Computed values

According to LDA, AlB2-type ScB2 (at p = 10 GPa) has a volume of 9.2 Å³ per atom. In experiments on ScB2 (P6/mmm) at ambient pressure, the volume is 10.08 Å³/atom (diffraction).

At the mBJ level, BeZnSeTe [P3m1] shows a mean electron effective mass of 0.23 electron masses.

According to GFN1-xTB (tight binding), tetragonal ordered In0.25Al0.75P [P-4m2] has a volume of 22.7 Å³ per atom.

At the PBEsol level, tetragonal ordered YSe0.5S0.5 [P4/mmm] shows a volume of 21.7 Å³ per atom.

At the rSCAN level, half-Heusler TiNiGe shows a hole mass (harmonic mean over directions) of 0.811 m_e, a shear modulus (Hill average) of 94.53 GPa, a Young's modulus (Hill average) of 237.3 GPa, an elastic constant C11 of 270.7 GPa and an elastic constant C12 of 107.2 GPa.

At the AM05 level, hcp Re shows a volume of 14.5 Å³ per atom. Measurements on it find a volume of 14.71 Å³/atom (diffraction).

According to PBEsol+D3, KCuP [P63/mmc] has a formation energy of -0.22 eV per atom.

According to PBEsol, α-Ta (at p = 12 GPa) has a bulk modulus of 251 GPa. In experiments on Ta (Im-3m) at ambient pressure, the bulk modulus is 200 GPa (298 K, isothermal).

At the PBEsol level, trigonal YGaN2 [P3m1] (remark: doubtful) shows a static dielectric constant of 14.4.

According to HSE06, tetragonal B2NAs [P-4m2] (uniaxial strain ε = -1.5% along [110]) has a calculated band gap of 0.66 eV.

According to SevenNet-0+D3(BJ) (machine-learned potential), Sr2NH [R-3m] (+2.4% uniaxial strain along [11-20]) has an energy relative to the unstrained cell of 2.283 meV/atom and a uniaxial stress, positive in tension of 1.582 GPa.

At the PBEsol level, cristobalite-like BPO4 (at p = 4 GPa) shows a volume of 10.0 Å³ per atom. As measured, BPO4 (I-4) at ambient pressure has a volume of 10.38 Å³/atom (diffraction).

At the HSE06@PBE level, LiI [Fm-3m] shows a calculated band gap of 5.29 eV. In the lab, it shows an optical gap of 5.94 eV (lowest exciton peak).

At the r²SCAN+rVV10 level, half-Heusler LiZnAs (at p = 12 GPa) shows a volume of 14.8 Å³ per atom.

According to HSE06@PBE, Li3AgBr4 [Pm-3m] has a calculated band gap of 2.51 eV.

At the PET-OMat-S (machine-learned potential) level, wurtzite BN (-1% equibiaxial strain in (10-10)) shows an energy relative to the unstrained cell of 3.756 meV/atom and a mean in-plane stress, positive in tension of -10.35 GPa.